zinc blende silver bromide, +1.5% biaxial strain in the (001) plane
functional: DFT (LDA)
m$_{h}$* (harmonic average over directions): 0.505 m_e
experiment: unstrained AgBr (Fm-3m): hole mass 1.71 m_e (single crystal, polaron mass; one of two values from band anisotropy, cyclotron resonance)

WV$_{3}$Se$_{6}$Te$_{2}$ (space group P3m1)
functional: rev-vdW-DF2
electronic DOS in a window of about ±0.4 eV centered on the Fermi energy: 0.453 states/eV per atom
spin polarisation of the electronic states near the Fermi level: -19.94 %
highest spin moment of any atom: 0.879 μ_B

AlIn$_{2}$GaO$_{6}$ (space group P-6m2)
functional: DFT-PBE
lowest Γ-point phonon frequency excluding acoustic modes (imaginary reported as negative): 85.64 1/cm

Mn3Pd (space group P-6m2)
functional: DFT-PBEsol
remark: doubtful
atomic volume: 12 Å3/atom

AuGaCl$_{4}$ (space group C2/m)
functional: PBE+D3(BJ)
minimum first-shell distance around Cl: 2.358 Å
longest Cl–neighbour distance in the first coordination sphere: 2.436 Å

TaAlB4 (space group Pmmm)
functional: WC
electronic DOS in a window of about ±0.2 eV centered on the Fermi energy: 0.206 states/eV per atom

K$_{2}$BaMgP$_{2}$O$_{8}$ (space group P-3m1), -1.5% biaxial strain in the (0001) plane, other dimensions held
functional: DFT-PBEsol
E$_{strained}$ − E$_{unstrained}$: 5.007 meV/atom
⟨σ$_{∥}$⟩ (tension positive): -3.733 GPa

Tl$_{4}$C$_{3}$ (space group R-3m)
functional: DFT-PBEsol
electronic DOS in a window of about ±0.2 eV centered on the Fermi energy: 0.185 states/eV per atom

Hf$_{2}$GeSiO$_{8}$ (space group R3m)
functional: DFT-PBEsol
calculated smallest valence-to-conduction band gap at the same k-point: 4.544 eV

2H-molybdenum ditelluride, +1.5% biaxial strain in the (0001) plane
functional: DFT (LDA)
atomic volume: 25 Å3/atom
experiment: unstrained MoTe2 (P63/mmc): volume 24.96 Å³/atom (diffraction)

TaSn$_{2}$Se$_{6}$ (space group P-3m1)
functional: r2SCAN+rVV10
electronic DOS in a window of about ±0.2 eV centered on the Fermi energy: 0.257 states/eV per atom

W$_{2}$Nb$_{2}$Si$_{3}$Ge (space group Pmm2)
functional: PET-OMAD-S (machine-learned potential)
bulk modulus B$_{0}$: 183 GPa